When BiOF (P4/nmm) is measured, the optical gap is 3.67 eV (from a Tauc plot for an indirect gap, at an unstated temperature, by diffuse reflectance, on a powder). When rhombohedral bismuth oxide fluoride (R-3m, rhombohedral) is calculated with DFT-HSE06, the theoretical bandgap is 4.40 eV.

We ran HSE03+SOC on RuGa2Al6 (P-62m) and found that its density of states within about 0.2 eV of the Fermi energy is 0.232 states/eV per atom.

We ran OFR2 on RuPdNi2B2 (Fmm2) (-2.4% biaxial strain in the (010) plane, other dimensions held) and found that its theoretical bandgap is 0.00 eV.

When monoclinic XeC2O4F2 (C2/m, monoclinic) (at 0.5 GPa) is calculated with HSE06+D3(BJ), the theoretical bandgap is 5.44 eV.

We ran rSCAN on cubic AlLaF6 (Fm-3m, cubic) (-2% uniaxial strain parallel to [110]) and found that its strain energy per atom is 1.060 meV atom⁻¹ and its stress along the uniaxial loading direction (positive for tension) is -0.869 GPa.

We ran DFT-PBEsol on trigonal AlW5N6 (P3m1, trigonal) and found that its density of states within about 0.4 eV of the Fermi energy is 0.559 states/eV per atom, its G_Hill is 80.38 GPa, its E_VRH is 221.1 GPa, its elastic tensor component C11 is 369.6 GPa, its elastic tensor component C12 is 221.8 GPa and its elastic tensor component C13 is 228.9 GPa.

We ran GW (G₀W₀@PBEsol) on monoclinic SbGa3Se4Te2 (Cm, monoclinic) (+1.6% strain along [100], no Poisson relaxation) and found that its theoretical bandgap is 1.36 eV.

We ran mTASK on rhombohedral Al2Ga4PSb5 (R3, rhombohedral) (-4.5% equibiaxial strain in (10-10), other strain components zero) and found that its theoretical minimum vertical band gap is 0.738 eV.

When tetragonal Ga2Pd2RhIrHf2 (P-4m2, tetragonal) (using the Hf2IrRhCo2Ga2 cell parameters) is calculated with DFT-r2SCAN, the optical reflectance for 589 nm light is 37.17 %, the index of refraction n for 589 nm light is 2.678, the k (589 nm) is 1.876, the index of refraction n for 193 nm light is 1.968 and the k (193 nm) is 2.487.

When cubic AlV7N2 (Fm-3m, cubic) is calculated with DFT-r2SCAN, the longitudinal wave velocity of the polycrystalline aggregate is 7.631 km/s, the polycrystalline shear wave velocity is 3.632 km/s and the Θ_D (elastic) is 531.5 K.

We ran DFT-PBEsol on rhombohedral Fe3Si2 (R-3m, rhombohedral) (biaxial ε_∥ = -2.25%, (0001) plane) and found that its density of states within about 0.2 eV of the Fermi energy is 0.699 states/eV per atom, its spin polarization P close to the Fermi level is -49.88 %, its max. atomic spin moment m_s is 1.570 Bohr magnetons and its avg. in-plane stress (+ = tension) is -12.44 GPa.

We ran r²SCAN+SOC on orthorhombic Sc8AsP5S2 (Immm, orthorhombic) and found that its theoretical bandgap is 0.00 eV.

We ran PET-OMat-S (machine-learned potential) on monoclinic NiCuAg2Co2 (C2/m, monoclinic) and found that its formation energy from the elements is 0.26 eV/atom.

When Ce2NiGe (P21/m) is calculated with DFT-PBEsol, the Ni-site bond length averaged over the 9 nearest neighbours is 2.844 angstrom.

We ran PBEsol0 on LiYTi2O6 (R3) and found that its theoretical bandgap is 5.57 eV.

When cubic Ni3Ti5 (Im-3m, cubic) is calculated with WC, the density of states within about 0.2 eV of the Fermi energy is 1.666 states/eV per atom.